DFT results

compound; symmetry; case; functional; result; experimental value
Na5Cu3HAs4O16; P-1; -; r2SCAN+U; ω_max(Γ) without LO-TO splitting 1419 cm-1; -
YAgCr2O8; I-4; -; r²SCAN; "ω_max(Γ) without LO-TO splitting 907 cm-1; strongest IR peak intensity normalized to the sum of all IR intensities 50 %; IR intensity of the strongest mode 4781 km/mol per formula unit; volume-normalised total infrared band strength 66.90 km/mol per Å³; position of the strongest IR band 858 cm-1"; -
Sr3Pt4Cd7; C2/m; -; r²SCAN; "ω_max(Γ) without LO-TO splitting 160 cm-1; frequency of the lowest-lying optical mode 41 cm-1; frequency of Sr vibrating in phase with its periodic images 108 cm-1"; -
calcite CaCO3; -; -; r2SCAN+rVV10; "ω_max(Γ) without LO-TO splitting 1446 cm-1; position of the strongest Raman peak between 120 and 400 cm⁻¹ 293 cm-1; differential Raman cross-section per unit volume of the most intense peak between 120 and 400 cm⁻¹ 41.6 10⁻⁹ per cm and steradian; fraction of the full spectrum's integrated Raman intensity due to the strongest line from 120 to 400 cm⁻¹ 41 %; differential Raman cross-section per unit volume summed over all non-LO lines between 120 and 400 cm⁻¹ 52.4 10⁻⁹ per cm and steradian"; CaCO3 (calcite, R-3c): highest zone-centre phonon 1440 cm⁻¹ (powder, film, micro-Raman)
Mo3P; I-42m, no. 121; -; r²SCAN; "ω_max(Γ) without LO-TO splitting 427 cm-1; frequency of the lowest-lying optical mode 67 cm-1; r.m.s. frequency √⟨ω²⟩ of the vibrational modes 239 cm-1"; -
Y3ScO6; R-3; -; r²SCAN; "ω_max(Γ) without LO-TO splitting 636 cm-1; position of the strongest Raman peak between 120 and 400 cm⁻¹ 340 cm-1; differential Raman cross-section per unit volume of the most intense peak between 120 and 400 cm⁻¹ 63.7 10⁻⁹ per cm and steradian; fraction of the full spectrum's integrated Raman intensity due to the strongest line from 120 to 400 cm⁻¹ 22 %; differential Raman cross-section per unit volume summed over all non-LO lines between 120 and 400 cm⁻¹ 210.9 10⁻⁹ per cm and steradian"; -
γ-P3N5; -; -; r²SCAN; "ω_max(Γ) without LO-TO splitting 1194 cm-1; differential Raman cross-section per unit volume of the most intense peak between 700 and 1400 cm⁻¹ 114.4 10⁻⁹ per cm and steradian; fraction of the full spectrum's integrated Raman intensity due to the strongest line from 700 to 1400 cm⁻¹ 16 %; differential Raman cross-section per unit volume summed over all non-LO lines between 700 and 1400 cm⁻¹ 252.8 10⁻⁹ per cm and steradian"; -
YSc4Zr; Amm2, no. 38; -; r²SCAN; "ω_max(Γ) without LO-TO splitting 216 cm-1; frequency of the lowest-lying optical mode 77 cm-1; r.m.s. frequency √⟨ω²⟩ of the vibrational modes 139 cm-1"; -
B2 CoAl; Pm-3m, no. 221; -; r²SCAN; "ω_max(Γ) without LO-TO splitting 344 cm-1; frequency of the lowest-lying optical mode 344 cm-1; r.m.s. frequency √⟨ω²⟩ of the vibrational modes 243.4 cm-1"; -
Sc3TaN4; Cmmm, no. 65; -; r²SCAN; "ω_max(Γ) without LO-TO splitting 623 cm-1; frequency of the lowest-lying optical mode 163 cm-1; r.m.s. frequency √⟨ω²⟩ of the vibrational modes 407 cm-1"; -
Ca4Ta2O9; P-3c1; -; r²SCAN; "ω_max(Γ) without LO-TO splitting 776 cm-1; differential Raman cross-section per unit volume of the most intense peak between 120 and 400 cm⁻¹ 44.2 10⁻⁹ per cm and steradian; fraction of the full spectrum's integrated Raman intensity due to the strongest line from 120 to 400 cm⁻¹ 13 %; differential Raman cross-section per unit volume summed over all non-LO lines between 120 and 400 cm⁻¹ 185.5 10⁻⁹ per cm and steradian"; -
HgCl2; Pnma, no. 62; -; rev-vdW-DF2; "ω_max(Γ) without LO-TO splitting 361 cm-1; position of the strongest Raman peak 292.7 cm-1"; -
hexagonal BiPO4; P3_121, no. 152; -; r²SCAN; "ω_max(Γ) without LO-TO splitting 1077 cm-1; fraction of the full-spectrum IR intensity in the strongest line between 770 and 1250 cm⁻¹ 38 %; IR intensity of the strongest mode between 770 and 1250 cm⁻¹ 2301 km/mol per formula unit; integrated infrared intensity per unit volume over the 770–1250 cm⁻¹ region 44.65 km/mol per Å³; frequency of the most intense IR-active phonon from 770 to 1250 cm⁻¹ 978 cm-1"; BiPO4 (P21/c): highest zone-centre phonon 1076 cm⁻¹ (FTIR of powder)
YPd2Ge; Pnma, no. 62; -; r²SCAN; "ω_max(Γ) without LO-TO splitting 245 cm-1; frequency of the lowest-lying optical mode 52 cm-1; frequency of Y vibrating in phase with its periodic images 134.6 cm-1"; -
Ba2Te3; I41md; window: 120 400; r²SCAN; ω_max(Γ) without LO-TO splitting 168 cm-1; -
Ca2RhZn6; P-3m1, no. 164; -; r²SCAN; "ω_max(Γ) without LO-TO splitting 225 cm-1; frequency of the lowest-lying optical mode 88 cm-1; frequency of Ca vibrating in phase with its periodic images 180.2 cm-1"; -